When B3N2P (space group Imm2, orthorhombic) (shear strain of +4.5% between the [001] and [100] directions) is calculated with GGA-PBE, the mean distance to the nearest neighbour is 1.643 Å, the shortest distance from B to its first shell of neighbours is 1.597 Å and the longest distance from B to its first shell of neighbours is 1.720 Å.
When Ti2CN (space group Cmmm, orthorhombic) is calculated with GGA-PBE, the density of states within about 0.4 eV of the Fermi level is 0.312 states/eV per atom.
We ran LDA on MoIr (space group P-6m2, hexagonal) and found that its lattice constant a is 2.744 Å, its lattice constant c is 4.419 Å, its density is 16.60 g/cm³ and its mean distance to the nearest neighbour is 2.719 Å.
When Cu2AuAg (space group Pmm2) (+1% biaxial strain in the (001) plane) is calculated with GGA-PBEsol, the energy relative to the unstrained cell is 1.778 meV/atom and the mean in-plane stress, positive in tension is 2.068 GPa.
We ran GGA-PBEsol on ordered Zr0.5Ti0.5SnS4 (space group C2/m, monoclinic) ((001)-plane biaxial strain: -2.4%) and found that its volume is 21.3 Å³/atom.
We ran r²SCAN on TaWN2 (space group Pmm2, orthorhombic) (biaxially strained by +1.5% in the (001) plane, cell otherwise fixed) and found that its density of states within about 0.4 eV of the Fermi level is 0.396 states/eV per atom, its energy relative to the unstrained cell is 13.51 meV/atom and its mean in-plane stress, positive in tension is 13.30 GPa.
We ran GGA-PBEsol on Hf3Nb3C2N4 (space group C2/m, monoclinic) (C2/m-type order, 50% pairs of dissimilar atoms) and found that its density of states within about 0.4 eV of the Fermi level is 0.338 states/eV per atom.
We ran GGA-PBE on Co2Fe (space group I4/mmm, tetragonal) and found that its density is 8.592 g/cm³, its mean distance to the nearest neighbour is 2.458 Å, its lattice constant a is 2.495 Å, its lattice constant c is 10.79 Å and its mean distance from the Fe site to its 12 nearest neighbours is 2.538 Å.
When Ti3Mo3Co7 (space group R3m) (+0.75% biaxial strain in the (11-20) plane) is calculated with GGA-PBEsol, the density of states within about 0.4 eV of the Fermi level is 1.374 states/eV per atom, the energy relative to the unstrained cell is 1.972 meV/atom and the mean in-plane stress, positive in tension is 3.321 GPa.
We ran MACE-MPA-0 (machine-learned potential) on K3RbSeTe4 (space group Ima2, orthorhombic) and found that its volume is 45.4 Å³/atom.
When LiAg2Al (space group Fm-3m, cubic) is calculated with PET-MAD-S 1.6 (machine-learned potential), the volume is 15.6 Å³/atom. Experiment gives it a volume of 15.74 Å³/atom (diffraction).
When AlTaO4 (space group C2/m, monoclinic) (shear strain of +3% between the [010] and [001] directions) is calculated with GGA-PBE, the mean distance to the nearest neighbour is 1.884 Å, the shortest distance from Al to its first shell of neighbours is 1.841 Å and the longest distance from Al to its first shell of neighbours is 2.006 Å.
We ran GGA-PBE on a 2D sheet of GeS (constrained to the GeSe lattice) and found that its ionization energy is 5.25 eV.
We ran mBJ on YScIn2N4 (space group Pmm2, orthorhombic) (remark: doubtful) and found that its hole mass (harmonic mean over directions) is 0.753 m_e.
We ran PBE+D3(BJ) on hexagonal LaBr3 and found that its volume is 30.6 Å³/atom. As measured, LaBr3 (P63/m) has a volume of 30.98 Å³/atom (diffraction).
We ran GGA-PBEsol on VNbO4 (space group I-4m2, tetragonal) and found that its volume is 12.0 Å³/atom.
When ordered Na0.5Li0.5LaTi2O6 (space group P1, triclinic) is calculated with GGA-PBEsol, the lattice constant a is 5.393 Å, the lattice constant b is 5.393 Å, the lattice constant c is 7.831 Å, the density is 5.040 g/cm³ and the mean distance to the nearest neighbour is 1.979 Å.
When BaPt5 (space group P6/mmm) (-1.5% biaxial strain in the (0001) plane) is calculated with SevenNet-0 (machine-learned potential), the energy relative to the unstrained cell is 5.114 meV/atom and the mean in-plane stress, positive in tension is -2.834 GPa.
We ran PBE+D3(BJ) on InS (space group C2/m) and found that its theoretical band gap is 0.73 eV. Measurements on InS (orthorhombic, Pnnm) find a band gap of 2.11 eV (single crystal, 10 K, optical absorption).
We ran HSE on naquite (FeSi) and found that its theoretical smallest direct gap is 1.525 eV. In experiments on it, the smallest direct gap is 0.07 eV (cubic FeSi (B20), single crystal, 7 K, spectroscopic ellipsometry).
When ordered K0.5Li0.5HTe (space group Pm, monoclinic) ([001] axis strained uniaxially by +1.6%) is calculated with HSE06@PBE, the theoretical smallest direct gap is 3.128 eV.
When HfNbO4 (space group Pmmn, orthorhombic) (8 GPa) is calculated with GGA-PBEsol, the theoretical band gap is 0.00 eV.
When In5GaAs6 (space group P-4m2, tetragonal) (constrained to the In5GaSb6 lattice) is calculated with PBE0 (remark: doubtful: the run may have ended in a false, metastable or unconverged electronic or spin state), the theoretical band gap is 0.54 eV.
We ran r2SCAN+rVV10 on ordered In0.5Al0.5As0.75P0.25 (space group P1, triclinic) and found that its theoretical band gap is 1.39 eV.
When Cr2AgTe4 (space group Fd-3m, cubic) ((001)-plane biaxial strain: +0.5%) is calculated with PET-OMat-S (machine-learned potential), the energy relative to the unstrained cell is 0.264 meV/atom and the mean in-plane stress, positive in tension is 0.234 GPa.
When Pb2SnTiO6 (space group Fm-3m, cubic) is calculated with GGA-PBE, the volume is 13.2 Å³/atom.
We ran MACE-MPA-0 (machine-learned potential) on TiWCo6 (space group P4/mmm, tetragonal) and found that its elastic constant C44 is 155.7 GPa.
When ZrHfCN (space group Cm, monoclinic) ((010)-plane biaxial strain: +1%) is calculated with r²SCAN, the longest distance from Zr to its first shell of neighbours is 2.361 Å and the strain normal to the (010) plane is -0.502 %.
We ran GGA-PBEsol on Ba2Ge3 (space group Imm2, orthorhombic) and found that its theoretical band gap is 0.00 eV.
We ran r²SCAN on AuTe2I (space group Pmma, orthorhombic) (shear strain of +1.5% between the [010] and [100] directions) (remark: doubtful) and found that its density of states within about 0.2 eV of the Fermi level is 0.100 states/eV per atom.
We ran GGA-PBE on beta-NaHSO4 and found that its mean electron effective mass is 0.56 m_e.
We ran GGA-PBEsol on CsRbSnF6 (space group P3m1) and found that its mean electron effective mass is 0.65 m_e.